Simulation summary

Calculations on Na3Ge3TaSi2O14 (P321) with DD-r2SCANH with spin-orbit coupling yield a calculated band gap of 6.57 eV.

Calculations on AgZn2InS4 (I-42m, no. 121) with HSE06 hybrid DFT yield a cell volume per atom of 22.2 Å³/atom.

Calculations on YAgO2 (10-17) (R-3m, no. 166) with r2SCAN meta-GGA yield a surface energy γ of 0.49 J/m^2.

With band alignment in G0W0 (on r2SCAN's bands), we obtain for Cs2HfI4Br2 (11-1) (C2/m, no. 12) (against: water) (remark: about 0.4 eV less on a face of like energy) a G₀W₀ band-edge margin for HER at pH 7 of 1.12 eV and a lesser of the water reduction and oxidation margins at pH 7 from G_0W_0 band edges of the most stable face of 1.12 eV.

With r2SCAN meta-GGA, we obtain for the (100) surface of Ge5Te2S8 (I-4) a VBM depth below vacuum of 6.23 eV.

Calculations on Tl2ThTe3 (C2/m, no. 12) with r2SCAN+rVV10 yield a mass density of 7.68 g/cc, a decomposition energy (negative if stable) of -36 meV/atom and a cohesive energy of 4.02 eV/atom.

With r2SCAN meta-GGA, we obtain for ScW2B4 (Immm, no. 71) a cell volume per atom of 10.0 Å³/atom.

Calculations on TaRuAs (F-43m, no. 216) with r2SCAN meta-GGA yield a mass density of 11.36 g/cc, a decomposition energy (negative if stable) of -27 meV/atom and a cohesive energy of 6.21 eV/atom.

With r2SCAN+rVV10, we obtain for Zn5In4Ga4S17 (I-4, no. 82) a mass density of 4.06 g/cc, a decomposition energy (negative if stable) of 46 meV/atom and a cohesive energy of 3.61 eV/atom.

Calculations on Mo6ZnGa3N2 (R32, no. 155) with r2SCAN meta-GGA yield a magnetic moment per atom of 0.00 μ_B/atom.

Calculations on Cs2CaCl4 (Pbam, no. 55) with a hybrid's calculation of manganese's light (HSE06 ΔSCF on r2SCAN+U's structure, scaled to measurement) yield a photon energy of Mn(II) emission of 2.01 eV.

Calculations on MnRh2Al4 (R-3m, no. 166) with r2SCAN meta-GGA yield a cell volume per atom of 14.8 Å³/atom.

Calculations on Cu2CdSnTe3Se (Cm, no. 8) with r2SCAN+rVV10 yield a cell volume per atom of 28.3 Å³/atom.

With r2SCAN+rVV10, we obtain for Ga6Te5Se (P-62m, no. 189) a B_0 of 27 GPa.

Calculations on SrIn2Se2S2 (Cccm, no. 66) with HSEsol yield a cell volume per atom of 26.9 Å³/atom.

Calculations on KPbBiTeO6 (P2, no. 3) with r2SCAN meta-GGA yield a mass density of 7.52 g/cc, a decomposition energy (negative if stable) of 19 meV/atom and a cohesive energy of 3.89 eV/atom.

Calculations on Mn3B (021) (Cmcm, no. 63) with r2SCAN meta-GGA yield an electron work function of 4.03 eV.

With GW (G0W0@r2SCAN), we obtain for K3YIr2Te6 (C2/m, no. 12) (start: r²SCAN) a calculated band gap of 1.67 eV.

Calculations on the (32-51) surface of V3Re3OsGe (R-3m) with r2SCAN meta-GGA yield a surface energy γ of 3.11 J/m^2.

Calculations on Y4SbTe4 (I4/m, no. 87) with r2SCAN meta-GGA yield a mass density of 5.60 g/cc, a decomposition energy (negative if stable) of 77 meV/atom, a cohesive energy of 4.67 eV/atom and a DOS at E_F of 0.29 per eV per atom.

Calculations on Sr16AgAu28 (P2/m) with r2SCAN+rVV10 yield a Wulff-averaged surface energy of 0.78 J/m^2, a Wulff area fraction of the main facet family of 35 %, an ECS flatness of 1.64, an elongation ratio of the Wulff shape of 1.04, a degree of sphericity of the equilibrium crystal habit of 0.89 and a formation energy of a 5 nm nanoparticle of -0.547 eV/atom.

Calculations on Ca4RuO6 (11-20) (R-3c, no. 167) (slab: large) with the study of adsorption in HSE06 (starting from r2SCAN's structures) yield a H adsorption energy (HSE06) of -0.74 eV.

Calculations on AcRhAsO (P4/nmm, no. 129) with r2SCAN meta-GGA yield a calculated band gap of 0.00 eV.

Experimentally, Mg3V2O8 (Cmce) has an optical gap of 3.85 eV (fundamental absorption boundary, optical absorption). Calculations on Mg3V2O8 (Cmce, no. 64) with GW (G0W0@r2SCAN) yield a calculated band gap of 5.87 eV.

With DFT (PBEsol), we obtain for Ni3B4 (Immm, no. 71) a cell volume per atom of 7.7 Å³/atom.

Calculations on Ta4WGe3 (I4/mcm, no. 140) with r2SCAN meta-GGA yield a B_0 of 223 GPa.

Calculations on Sr3Ge4 (Cmcm, no. 63) with r2SCAN meta-GGA yield a B_0 of 40 GPa.

With RPBE, we obtain for the (10-11) surface of Th2(CN2)N2 (P-3m1) a DFT-RPBE adsorption energy E_ads of H of 0.57 eV.

Experiment gives TeO2 (alpha-TeO2 (paratellurite), P41212) a smallest direct gap of 3.79 eV (powder, diffuse reflectance spectroscopy). Experiment gives TeO2 (α, P41212) an optical gap of 3.75 eV. With HSE06 hybrid DFT, we obtain for TeO2 (P4_2/mbc, no. 135) a calculated lowest direct bandgap of 4.78 eV and a calculated energy gap including spin-orbit interaction of 4.71 eV.

Calculations on GdRu2Si (151) (Cmcm, no. 63) with r2SCAN meta-GGA yield a surface energy γ of 1.89 J/m^2.

With r2SCAN+rVV10, we obtain for Be3Si3B2As8 (P-4, no. 81) a calculated band gap of 1.06 eV.

With HSE06 hybrid DFT, we obtain for Mg2ZnO3 (C2/c) a calculated band gap of 4.57 eV.